## zinc-blende BP (space group F-43m), +0.75% uniaxial strain along [111]
MACE-MPA-0 (machine-learned potential) results
average volume per atom: 12 Å³ per atom
measured: unstrained BP (F-43m): volume 11.68 Å³/atom (diffraction)

## trigonal GaAlN$_{2}$ (space group P3m1), biaxially strained by +1% in the (0001) plane
rSCAN results
average volume per atom: 11 Å³ per atom

## 3R-AgInO$_{2}$, P = 5 GPa
WC results
average volume per atom: 14 Å³ per atom
measured: AgInO2 (R-3m) at ambient pressure: volume 14.63 Å³/atom (diffraction)

## tetragonal In$_{2}$AlAsSb$_{2}$ (space group I$\bar{4}$m2)
DFT (PBEsol) results
average volume per atom: 31 Å³ per atom

## monoclinic B$_{2}$PN (space group Cm)
PET-OMAD-S (machine-learned potential) results
average volume per atom: 9 Å³ per atom

## Cr3Si-type Nb$_{3}$Sb
PET-OMAD-S (machine-learned potential) results
average volume per atom: 18 Å³ per atom
measured: volume 18.19 Å³/atom (diffraction)

## 2H-SiC (space group P6$_{3}$mc), biaxially strained by -1.6% in the (11$\bar{2}$0) plane
GFN1-xTB (tight binding) results
average volume per atom: 11 Å³ per atom
measured: unstrained SiC (P63mc): volume 10.34 Å³/atom (diffraction)

## tetragonal MgZnO$_{2}$ (space group P$\bar{4}$m2), biaxially strained by +0.8% in the (100) plane
DFT (r2SCAN) results
average volume per atom: 12 Å³ per atom

## antifluorite K$_{2}$S
DFT (PBE) results
average volume per atom: 35 Å³ per atom
measured: volume 33.65 Å³/atom (diffraction)

## cubic NbO (space group Pm$\bar{3}$m), P = 3 GPa
DFT-LDA results
average volume per atom: 12 Å³ per atom
measured: NbO (Pm-3m) at ambient pressure: volume 12.44 Å³/atom (diffraction)

## tetragonal SiRuGe (space group P4/nmm)
PET-MAD-S 1.6 (machine-learned potential) results
average volume per atom: 15 Å³ per atom

## zinc-blende AlP (space group F-43m)
PBE+D3(BJ) results
average volume per atom: 20 Å³ per atom

## kotulskite (PdTe) (space group P6$_{3}$/mmc), P = 1 GPa
PET-OMAD-S (machine-learned potential) results
average volume per atom: 21 Å³ per atom
measured: PdTe (P63/mmc) at ambient pressure: volume 21.17 Å³/atom (diffraction)

## wurtzite ZnS (space group P6$_{3}$mc)
DFT (PBEsol) results
average volume per atom: 19 Å³ per atom
measured: volume 19.81 Å³/atom (diffraction)

## cubic Na (space group Fm$\bar{3}$m)
DFT (r2SCAN) results
average volume per atom: 38 Å³ per atom
measured: Na (Im-3m): volume 39.49 Å³/atom (293 K, diffraction)

## cubic SrMg$_{3}$O$_{4}$ (space group Pm$\bar{3}$m)
SevenNet-l3i5+D3(BJ) (machine-learned potential) results
average volume per atom: 12 Å³ per atom